With r2SCAN, we obtain for Tl4SnSe8 [R3m, No. 160] a V/N of 29.4 Å^3/atom.

Calculations on CeCuHf2N4 [Cmcm] with r2SCAN yield a V/N of 12.3 Å^3/atom.

With r2SCAN, we obtain for TlVF8 [Amm2] a V/N of 13.3 Å^3/atom.

With PET-OMat-S (machine-learned potential), we obtain for alpha-TeO2 [P41212] (+2% biaxial strain in the (001) plane) a V/N of 16.3 Å^3/atom. Experiment gives unstrained TeO2 (P41212) a volume of 14.70 Å³/atom (diffraction).